r²SCAN linear response gives the calcium iron sulfide CaFe2S4 [P4/nbm, no. 125] an energy width of the spin-wave dispersion from a linear-response (LR) calculation of 219 meV, a θ_CW (linear response) of -1988 K and a spin-wave velocity (linear response) of 103.5 km s⁻¹.
DFT (r2SCAN) predicts that orthorhombic CaTiO3 [Pnma] has a G of 113 GPa and an elastic modulus of 283 GPa. In experiments on CaTiO3 (Pnma), the shear modulus is 104 GPa (perovskite).
DFT (r2SCAN) gives BaZn2Al2 [I4/mmm] a heat of formation of -0.3 eV per atom.
DFT (r²SCAN) gives the lithium manganese chromium oxide Li2MnCrO4 [C2/m, no. 12] (start: r²SCAN) a r2SCAN mean-field band gap underlying one-shot GW of 0.92 eV.
r²SCANh predicts that Li2MoO4 (lithium molybdate) [I-4, no. 82] has a heat of formation of -2.3 eV per atom. Measurements on Li2MoO4 (R-3) find a formation enthalpy of -363.36 kcal/mol (298 K).
DFT (r2SCAN) gives intermetallic ScBe [Pm-3m, no. 221] a G of 66 GPa and an elastic modulus of 157 GPa.
r²SCAN+rVV10 predicts that Cs2HgCdCl6 [Fm-3m] has a volume of 29 A^3/atom.
DFT-PBE gives Zr3Nb2Zn3 [P63/mcm] a density of 7.33 g/cm^3, a decomposition energy ΔE_d (compound minus competing phases) of 54 meV atom⁻¹, a cohesive energy per atom of 4.65 eV per atom and a density of states at the Fermi energy of 0.75 per eV per atom.
DFT-PBE predicts that Cs2SiTe3 [C2/m, no. 12] has a volume of 55 A^3/atom.
DFT-PBE gives intermetallic LiBaBi [P6_3/mmc, no. 194] a total magnetic moment per atom of 0.0 μ_B/atom.
a learned potential, which relaxed it where DFT didn't predicts that intermetallic BaMg9Co2 [P6/mmm, no. 191] has a volume of the structure optimised with an ML potential alone of 23.38 A^3/atom, a MLIP formation energy of the MLIP-relaxed structure of 0.041 eV per atom and a ML-predicted energy above hull at the ML-relaxed geometry of 100 meV atom⁻¹.
DFT (r2SCAN) gives Lu2InC [P63/mmc] a heat of formation of -0.6 eV per atom.
hybrid DFT (HSE06) predicts that HfGeTe4 [Cmc21] has a calculated E_gap of 0.8 eV. In experiments on it, the optical gap is 0.6 eV (assuming an indirect gap, at room temperature, from a Tauc plot of absorption).
DFT-PBE predicts that the yttrium magnesium sulfide Y2Mg7S10 [C2/m, no. 12] has a calculated min. direct gap of 2.51 eV.
DFT (r2SCAN) gives the magnesium rhodium boride MgRhB [F-43m, no. 216] a density of 5.48 g/cm^3, a cohesive energy per atom of 4.07 eV per atom and a density of states at the Fermi energy of 0.37 per eV per atom.
DFT (r2SCAN) predicts that As2Cu3Mn3P [P-62m, no. 189] has a maximum magnetic moment on an individual atom of 4.04 Bohr magnetons, a μ_0M of 0.44 T, a magnitude of the spin polarization at the Fermi level of 27 % and an energy of the lowest non-ferromagnetic order relative to the ferromagnetic state of -233 meV per magnetic atom.